Computed values

Ba₂TiZrO₆ [P4/mmm], using the Ba₂HfZrO₆ cell parameters by PBEsol -> theoretical minimum direct band gap 2.198 eV
BZO (BaZrO₃) [P4mm], using the PbZrO₃ cell parameters by HSE06@PBE -> theoretical minimum direct band gap 5.234 eV; vs measured: unstrained BaZrO3 (cubic perovskite, Pm-3m): smallest direct gap 5.3 eV (Gamma-Gamma)
BaAg₂S₂ [P3̄m1], -3% isotropic strain within the (101̄0) plane by PBEsol -> theoretical minimum direct band gap 0.811 eV
Zn₂In₂O₅ [P6₃/mmc] by HSE06@PBE -> theoretical minimum direct band gap 2.327 eV
B₄SbP₃ [P4̄3m] by PBE -> theoretical minimum direct band gap 0.919 eV
ordered Cs₀.₅Rb₀.₅Cl [P3̄m1] by PBEsol -> theoretical minimum direct band gap 4.872 eV
orthorhombic calcium hafnium oxide by PBE -> theoretical minimum direct band gap 4.780 eV
Sn2SSe3, sheet by PBE+D3(BJ) -> theoretical minimum direct band gap 0.813 eV
ordered Si₂.₅Ge₀.₅N₄ [Cc], sheared by +4.5% between the [001] and [010] axes by HSE06@PBE -> theoretical minimum direct band gap 5.667 eV
WMoO6 [P21/m], +1% biaxial strain in the (001) plane by PBE -> theoretical minimum direct band gap 0.174 eV
Mg₂Cd₂SiGeO₈ [Imm2] by PBEsol -> theoretical minimum direct band gap 1.713 eV
ordered Mo₀.₅W₀.₅S₂ [P6̄m2], +0.5% isotropic strain within the (0001) plane by GFN1-xTB (tight binding) (remark: doubtful: it relaxed to a cell whose proportions differ from the given one's by over 8%) -> theoretical minimum direct band gap 1.066 eV; vs measured: unstrained Mo0.5W0.5S2 (alloy, 2H, P63/mmc): smallest direct gap 1.94 eV (80 K, reflectance spectroscopy)
wurtzite magnesia [P6₃mc] by HSE06@PBE -> theoretical minimum direct band gap 4.991 eV; vs measured: MgO (Fm-3m): band gap 7.8 eV
Pb₂OF₅ [C2/m] by mBJ -> theoretical minimum direct band gap 2.189 eV
Sr2SnS4 [Ama2], -2.4% biaxial strain in the (010) plane by PBEsol -> theoretical minimum direct band gap 2.496 eV
PIN (Pb₂InNbO₆) [P4/mmm] by HSE06@PBE -> theoretical minimum direct band gap 3.369 eV
SrPbGeO₄ [P2₁2₁2₁], +2.25% isotropic strain within the (010) plane by HSE06@PBE -> theoretical minimum direct band gap 4.847 eV
ordered Al₀.₇₅In₀.₂₅P [Amm2], uniaxial strain ε = +0.75% along [100] by revPBE+D3(BJ) -> theoretical minimum direct band gap 1.619 eV
SrSnZr₂O₆ [Pmm2] by PBE -> theoretical minimum direct band gap 3.161 eV
antifluorite dipotassium selenide by HSE06@PBE -> theoretical minimum direct band gap 3.075 eV
Ge₂Sb₂SeTe₄ [Cm] by GLLB-SC -> theoretical minimum direct band gap 0.194 eV; vs measured: Ge2Sb2SeTe4 (alloy, R-3m): band gap 0.59 eV (film, FTIR reflectance and ellipsometry)
GaInP2 [P3m1] by GW (G0W0@PBE) -> theoretical minimum direct band gap 1.478 eV; vs measured: GaInP2 (alloy, F-43m): band gap 1.9 eV (295 K)
KAuSeO₆ [P312], at 4 GPa by HSE06@PBE -> theoretical minimum direct band gap 3.077 eV
orthorhombic perovskite cesium lead trichloride by PBE0@PBE -> theoretical minimum direct band gap 5.235 eV